DFT-PBEsol run on orthorhombic ZrMnSi [Pnma], FM spin arrangement finished: V/N = 15.0 Å^3/atom
DFT (r2SCAN) run on trigonal PbZnS2 [P3m1] finished: V/N = 26.2 Å^3/atom
DFT (r2SCAN) run on orthorhombic Pb3ZrTi2O9 [Pmm2], +2% (010) biaxial strain finished: V/N = 13.9 Å^3/atom
DFT-PBEsol run on trigonal Sn5SiGe6 [P3m1], +3% (11-20) biaxial strain finished: V/N = 28.4 Å^3/atom
CHGNet 0.3.0 (machine-learned potential) run on rhombohedral Al4C3 [R-3m], -1.5% biaxial strain in the (0001) plane finished: V/N = 11.4 Å^3/atom; vs experiment: unstrained Al4C3 (R-3m): volume 11.42 Å³/atom (diffraction)
DFT-PBE run on orthorhombic IrSi finished: V/N = 14.4 Å^3/atom; vs experiment: volume 13.99 Å³/atom (diffraction)
PET-OMat-S (machine-learned potential) run on tetragonal Ge5Sn [I-4m2] finished: V/N = 26.0 Å^3/atom
CHGNet 0.3.0 (machine-learned potential) run on rock-salt LiCl [Fm-3m], -1% biaxial strain in the (001) plane finished: V/N = 17.0 Å^3/atom; vs experiment: unstrained LiCl (Fm-3m): volume 17.00 Å³/atom (diffraction)